Calculated properties

Rb3ScV2O8 in P-3m1
functional: r²SCAN
slope of E_g versus pressure: 8.2 meV/GPa
calculated volume deformation potential of the band gap a_V: -0.43 eV
calculated slope of the minimum direct gap vs. ln(V/V_0): -0.70 eV
bulk modulus B: 53.2 GPa

NaP15 in P-1
functional: r²SCAN+rVV10
slope of E_g versus pressure: -138 meV/GPa
calculated volume deformation potential of the band gap a_V: 2.67 eV
calculated slope of the minimum direct gap vs. ln(V/V_0): 2.03 eV
bulk modulus B: 19.4 GPa

α-AgF2 in Pbca
functional: r²SCAN
slope of E_g versus pressure: -25.0 meV/GPa
calculated volume deformation potential of the band gap a_V: 1.37 eV
calculated slope of the minimum direct gap vs. ln(V/V_0): 0.88 eV
volume scaling exponent of the magnetic moment: -0.11
bulk modulus B: 54.9 GPa

Ag2Nb4O11 in R-3c
functional: r²SCAN
slope of E_g versus pressure: -1.6 meV/GPa
calculated volume deformation potential of the band gap a_V: 0.28 eV
calculated slope of the minimum direct gap vs. ln(V/V_0): 0.84 eV
bulk modulus B: 170 GPa

brucite Mg(OH)2 in P-3m1
functional: r²SCAN+rVV10
slope of E_g versus pressure: 116 meV/GPa
calculated volume deformation potential of the band gap a_V: -6.30 eV
calculated slope of the minimum direct gap vs. ln(V/V_0): -6.30 eV
bulk modulus B: 54.5 GPa
experiment: bulk modulus 36.7 GPa (brucite (CdI2-type, trigonal), single crystal, 300 K, Brillouin spectroscopy)

YMo2SbO9 in C2/c
functional: r²SCAN
slope of E_g versus pressure: -37.2 meV/GPa
calculated volume deformation potential of the band gap a_V: 1.89 eV
calculated slope of the minimum direct gap vs. ln(V/V_0): 1.98 eV
bulk modulus B: 50.9 GPa

NH4AgWS4 in I-4
functional: r²SCAN+rVV10
slope of E_g versus pressure: -10.1 meV/GPa
calculated volume deformation potential of the band gap a_V: 0.20 eV
calculated slope of the minimum direct gap vs. ln(V/V_0): 0.25 eV
bulk modulus B: 20.0 GPa

ZnNbO3F in C2/m
functional: r²SCAN
slope of E_g versus pressure: -9.0 meV/GPa
calculated volume deformation potential of the band gap a_V: 1.21 eV
calculated slope of the minimum direct gap vs. ln(V/V_0): 1.26 eV
bulk modulus B: 134 GPa

α-Si3N4
functional: r²SCAN
slope of E_g versus pressure: 8.8 meV/GPa
calculated volume deformation potential of the band gap a_V: -2.10 eV
calculated slope of the minimum direct gap vs. ln(V/V_0): -2.07 eV
bulk modulus B: 240 GPa
experiment: bulk modulus 248 GPa (α, polycrystal)

SrLaAgSe3 in Cmcm
functional: r²SCAN+rVV10
slope of E_g versus pressure: -22.5 meV/GPa
calculated volume deformation potential of the band gap a_V: 1.04 eV
calculated slope of the minimum direct gap vs. ln(V/V_0): 0.32 eV
bulk modulus B: 46.1 GPa

CuIn5Se4S4 in P-42m
functional: r²SCAN+rVV10
slope of E_g versus pressure: 20.5 meV/GPa
calculated volume deformation potential of the band gap a_V: -0.80 eV
calculated slope of the minimum direct gap vs. ln(V/V_0): -0.80 eV
bulk modulus B: 39.0 GPa

Nb2P4O15 in P21
functional: r²SCAN
slope of E_g versus pressure: 48.0 meV/GPa
calculated volume deformation potential of the band gap a_V: -1.73 eV
calculated slope of the minimum direct gap vs. ln(V/V_0): -1.89 eV
bulk modulus B: 36.1 GPa

KAgO in I4/mmm
functional: r²SCAN
slope of E_g versus pressure: 37.9 meV/GPa
calculated volume deformation potential of the band gap a_V: -1.26 eV
calculated slope of the minimum direct gap vs. ln(V/V_0): -1.46 eV
bulk modulus B: 33.4 GPa

Rb2LiAlAs2 in Ibam
functional: r²SCAN+rVV10
slope of E_g versus pressure: 211 meV/GPa
calculated volume deformation potential of the band gap a_V: -5.65 eV
calculated slope of the minimum direct gap vs. ln(V/V_0): -5.29 eV
bulk modulus B: 26.7 GPa

SrAgRhF6 in P312
functional: r²SCAN
slope of E_g versus pressure: 1.3 meV/GPa
calculated volume deformation potential of the band gap a_V: -0.07 eV
calculated slope of the minimum direct gap vs. ln(V/V_0): -0.26 eV
bulk modulus B: 55.8 GPa

C19H16O2 in P-1
functional: r²SCAN+rVV10
slope of E_g versus pressure: -127 meV/GPa
calculated volume deformation potential of the band gap a_V: 1.54 eV
calculated slope of the minimum direct gap vs. ln(V/V_0): 1.36 eV
bulk modulus B: 12.1 GPa

Ba2SmInSe5 in Cmc21
functional: r²SCAN+rVV10
remark: 4f levels left out
slope of E_g versus pressure: -17.2 meV/GPa
calculated volume deformation potential of the band gap a_V: 0.67 eV
calculated slope of the minimum direct gap vs. ln(V/V_0): 0.67 eV
bulk modulus B: 39.2 GPa

Ba4TiP4 in P42/nmc
functional: r²SCAN+rVV10
slope of E_g versus pressure: -26.2 meV/GPa
calculated volume deformation potential of the band gap a_V: 1.16 eV
calculated slope of the minimum direct gap vs. ln(V/V_0): 1.17 eV
bulk modulus B: 44.3 GPa

Ca2AgCuF8 in P-1
functional: r²SCAN
slope of E_g versus pressure: -30.7 meV/GPa
calculated volume deformation potential of the band gap a_V: 1.93 eV
calculated slope of the minimum direct gap vs. ln(V/V_0): -0.18 eV
volume scaling exponent of the magnetic moment: 0.10
bulk modulus B: 62.8 GPa

La4FeOS6 in Cm
functional: r²SCAN
slope of E_g versus pressure: -22.5 meV/GPa
calculated volume deformation potential of the band gap a_V: 1.56 eV
calculated slope of the minimum direct gap vs. ln(V/V_0): 1.53 eV
volume scaling exponent of the magnetic moment: 0.12
bulk modulus B: 69.3 GPa

Bi2Ge3S6 in C2/m
functional: r²SCAN
slope of E_g versus pressure: -134 meV/GPa
calculated volume deformation potential of the band gap a_V: 3.68 eV
calculated slope of the minimum direct gap vs. ln(V/V_0): 3.74 eV
bulk modulus B: 27.4 GPa

AgMgF3 in R-3c
functional: r²SCAN
slope of E_g versus pressure: 8.8 meV/GPa
calculated volume deformation potential of the band gap a_V: -0.83 eV
calculated slope of the minimum direct gap vs. ln(V/V_0): -1.37 eV
bulk modulus B: 94.2 GPa

La2Se3 in Pnma
functional: r²SCAN+rVV10
slope of E_g versus pressure: -34.9 meV/GPa
calculated volume deformation potential of the band gap a_V: 2.27 eV
calculated slope of the minimum direct gap vs. ln(V/V_0): 2.27 eV
bulk modulus B: 64.9 GPa

Tm(HCO2)3 in R3m
functional: r²SCAN
remark: 4f levels left out
slope of E_g versus pressure: -22.2 meV/GPa
calculated volume deformation potential of the band gap a_V: 2.17 eV
calculated slope of the minimum direct gap vs. ln(V/V_0): 2.17 eV
bulk modulus B: 97.9 GPa